Simulation summary

compound & space group & system & measured & functional & remark & result \\
\hline
GaAlP$_2$ & Ima2 & - & - & r2SCAN & doubtful: it includes the strain energy of another functional's geometry & energy relative to the P-4m2 order -0.311 meV/atom \\
C & Fd-3m & - & volume = 5.67 Å³/atom (303 K, diffraction) & PBEsol & - & volume 6 Å³ per atom \\
Ga$_4$As$_3$Sb & R3m & - & - & PET-OMAD-S (machine-learned potential) & - & volume 24 Å³ per atom \\
GeSnO4 & Cmmm & - & - & LDA & - & calculated smallest direct gap 1.233 eV \\
GeSi$_3$O$_8$ & C2/m & (100) biaxial strain, ε = +2% & - & revPBE & - & calculated band gap 3.6 eV \\
Sn$_4$S$_5$Se$_3$ & Cm & - & - & PBEsol & - & mean electron mass 0.36 electron masses \\
alpha-GaAsO$_4$ & - & (11$\bar{2}$0) biaxial strain, ε = -3% & unstrained GaAsO4 (P3121): volume = 13.63 Å³/atom (293 K, diffraction) & MACE-MPA-0 (machine-learned potential) & - & volume 15 Å³ per atom \\
ZrSSe & P3m1 & - & - & PBEsol & doubtful: it includes the strain energy of another functional's geometry & energy of formation -1.5 eV per atom \\
α-Ta$_5$Si$_3$ & - & (001) biaxial strain, ε = -1% & unstrained Ta5Si3 (I4/mcm): density = 13.06 g/cm³ (X-ray); unstrained Ta5Si3 (T1, tetragonal, I4/mcm): a = 9.88 Å & LDA & - & lattice constant a 6.413 Å; lattice constant c 11.85 Å; density 13.48 g/cm³; mean distance to the nearest neighbour 2.528 Å; shortest distance from Si to its first shell of neighbours 2.363 Å; longest distance from Si to its first shell of neighbours 2.963 Å \\
TiSiO$_4$ & F$\bar{4}$3m & shear strain of +2.4% between the [110] and [001] directions & - & PW91 & - & calculated band gap 3.8 eV \\
ZnSr$_2$N$_2$ & I4/mmm & (100) biaxial strain, ε = -2% & - & PBEsol & doubtful & static permittivity 17 \\
Hg$_4$S$_3$Se & C2/m & - & - & r2SCAN & - & mean distance from the Hg site to its 6 nearest neighbours 2.796 Å \\